Computed values

At the DFT-HSE06 level, In₆AsSb₅ [Amm2, orthorhombic] shows a density of states within about 0.4 eV of the Fermi level of 0.270 states/eV per atom. According to DFT-HSE06, the neutral Asᵢ defect in Pd₄La₂GeAs₃ [P4̄m2, tetragonal] (supercell size: 30 atoms) has a density of states within about 0.4 eV of the Fermi level of 0.317 states/eV per atom. According to rVV10, the Sb_W defect (site 1 of 2) in SnW₂MoS₈ (tin tungsten molybdenum sulfide) [Pmm2, orthorhombic] (1-in-4 replacement) has a density of states within about 0.4 eV of the Fermi level of 0.331 states/eV per atom. According to DFT-r2SCAN, the neutral As_In defect in Sr₂InAs₂ (strontium indium arsenide) [Cc, monoclinic] (supercell size: 30 atoms) has a density of states within about 0.4 eV of the Fermi level of 0.145 states/eV per atom. According to optPBE-vdW, the Nb-Cu-Pb compound Nb₁₂Cu₃Pb [Fm3̄, cubic] has a density of states within about 0.4 eV of the Fermi level of 1.236 states/eV per atom. At the DFT-r2SCAN level, the S_C defect in Mo₂PtC (molybdenum platinum carbide) [P3̄m1, trigonal] (1-in-9 replacement) shows a density of states within about 0.4 eV of the Fermi level of 0.718 states/eV per atom. According to DFT-HSE06, the neutral Ge_Ni defect (site 4 of 4) in Ni₉Ge₂As [P4/mmm, tetragonal] (supercell size: 48 atoms) has a density of states within about 0.4 eV of the Fermi level of 0.407 states/eV per atom. At the DFT-HSE06 level, the Cr_Nb defect (site 2 of 3) in Ti-Nb compound TiNb₇ [I4/mmm, tetragonal] (1-in-28 replacement) shows a density of states within about 0.4 eV of the Fermi level of 1.201 states/eV per atom. At the DFT-r2SCAN level, the Al_Ni defect (next to 4 Ni, 4 Pd and 4 Pt) in Fe-Pt-Pd-Ni compound FePtPd₃Ni₃ [P4̄m2, tetragonal] (1-in-12 replacement) shows a density of states within about 0.4 eV of the Fermi level of 0.865 states/eV per atom, a spin polarisation near the Fermi level of -62.22 %, a net spin moment of the cell of 26.33 μB and a largest spin moment on one atom of 3.435 μB. At the MS-B86bl level, the neutral Cᵢ defect in Ca-Pt-Al compound Ca₂PtAl₃ [R3̄m, rhombohedral] (supercell size: 24 atoms) shows a density of states within about 0.4 eV of the Fermi level of 0.426 states/eV per atom. At the LAK level, the Si_As defect (next to 6 Hf) in TiHfAsP [P6̄m2, hexagonal] (doped with 12.5% silicon) shows a density of states within about 0.4 eV of the Fermi level of 0.349 states/eV per atom. According to DFT-PBEsol, the neutral Vac_Ag defect in AgS₂ (silver sulfide) [Pa3̄, cubic] (supercell size: 24 atoms) has a density of states within about 0.4 eV of the Fermi level of 0.438 states/eV per atom. According to rMGGAC, Bi₄SeS₂ [R3̄m, rhombohedral] has a density of states within about 0.4 eV of the Fermi level of 0.158 states/eV per atom. According to DFT-r2SCAN, the neutral Vac_Pt defect in Zr-Pt-Ga compound Zr₂PtGa₃ [P6₃/mmc, hexagonal] (supercell size: 36 atoms) has a density of states within about 0.4 eV of the Fermi level of 0.742 states/eV per atom. According to HSE06+D3(BJ), I substituting for S in 2H-TaS2 [P63/mmc] (1 in 16) (remark: doubtful: the cells may differ in a second way, such as a distortion that only some of them made, so their differences needn't come from the stated change) has a density of states within about 0.4 eV of the Fermi level of 0.352 states/eV per atom. According to DFT-HSE06, Sc3Zr3FeBi2 [P-62m] has a density of states within about 0.4 eV of the Fermi level of 0.889 states/eV per atom. At the DFT-r2SCAN level, the Zr_Lu defect in Lu-Cu-In compound LuCuIn [P31m, trigonal] (1-in-9 replacement) shows a density of states within about 0.4 eV of the Fermi level of 0.361 states/eV per atom. At the DFT-r2SCAN level, the Ni_Co defect in Ba-Co-Ga compound BaCoGa₄ [Pmma, orthorhombic] (1-in-4 replacement) shows a density of states within about 0.4 eV of the Fermi level of 0.412 states/eV per atom. At the DFT-PBEsol level, the Sb_As defect (4-fold site) in Ca₂TiRh₄As₃ (calcium titanium rhodium arsenide) [P4̄m2, tetragonal] (1-in-9 replacement) shows a density of states within about 0.4 eV of the Fermi level of 0.605 states/eV per atom. At the DFT-r2SCAN level, Fe₃Ge (iron germanide) [Pm3̄m, cubic] shows a density of states within about 0.4 eV of the Fermi level of 0.494 states/eV per atom, a spin polarisation near the Fermi level of -5.87 % and a largest spin moment on one atom of 2.581 μB. Measurements on it find an ordered moment of 2.2 μB (for Fe, by magnetisation measurements). According to r2SCAN+SOC, the Cu_Mg defect (12-fold site) in Mg₂Si (magnesium silicide) [Pnma, orthorhombic] (1-in-16 replacement) has a density of states within about 0.4 eV of the Fermi level of 0.216 states/eV per atom. At the rVV10 level, In substituting for Sn in NbSnS2Se2 [P-3m1] (1 in 4) shows a density of states within about 0.4 eV of the Fermi level of 0.410 states/eV per atom. At the DFT-PBEsol level, the neutral Vac_Au defect in LaAu₂Ge₂ (lanthanum gold germanide) [I4/mmm, tetragonal] (supercell size: 25 atoms) shows a density of states within about 0.4 eV of the Fermi level of 0.327 states/eV per atom. At the r2SCAN+rVV10 level, the W_Cr defect in V-Cr-Mn compound VCr₂Mn₃ [P4/mmm, tetragonal] (1-in-8 replacement) shows a density of states within about 0.4 eV of the Fermi level of 1.165 states/eV per atom. At the rSCAN level, the V-Ru-Ir compound V₂Ru₃Ir₃ [P6̄m2, hexagonal] shows a density of states within about 0.4 eV of the Fermi level of 1.020 states/eV per atom. At the HSE12s level, the Y-Pt-Pd compound Y₂Pt₃Pd₃ [Pmmm, orthorhombic] shows a density of states within about 0.4 eV of the Fermi level of 0.384 states/eV per atom. According to DFT-HSE06, the neutral Vac_C defect (site 3 of 6) in ZrTaC₂ (zirconium tantalum carbide) [P3m1, trigonal] (supercell size: 36 atoms) has a density of states within about 0.4 eV of the Fermi level of 0.196 states/eV per atom. At the DFT (LDA) level, Pt5Pd2Zn [I4/mmm] shows a density of states within about 0.4 eV of the Fermi level of 0.987 states/eV per atom. At the HSE12s level, Mn substituting for Sc (6-fold site) in Sc3Cu4Ge4 [C2/m] (1 in 9) shows a density of states within about 0.4 eV of the Fermi level of 0.199 states/eV per atom, a spin polarisation near the Fermi level of 6.33 %, a net spin moment of the cell of 4.181 μB and a largest spin moment on one atom of 4.555 μB. At the DFT-r2SCAN level, the neutral Vac_Mo defect (next to 1 Al, 10 Mo and 3 Ti) in Ti-Mo-Al compound TiMo₆Al [C2/m, monoclinic] (supercell size: 24 atoms) shows a density of states within about 0.4 eV of the Fermi level of 0.810 states/eV per atom. At the DFT (LDA) level, the neutral Vac_Zn defect in CaZnGe (calcium zinc germanide) [P31m, trigonal] (supercell size: 27 atoms) shows a density of states within about 0.4 eV of the Fermi level of 0.302 states/eV per atom. According to TASK, a neutral Mg vacancy in Mg2PtPd [Cmmm] (32-atom cell) has a density of states within about 0.4 eV of the Fermi level of 0.212 states/eV per atom.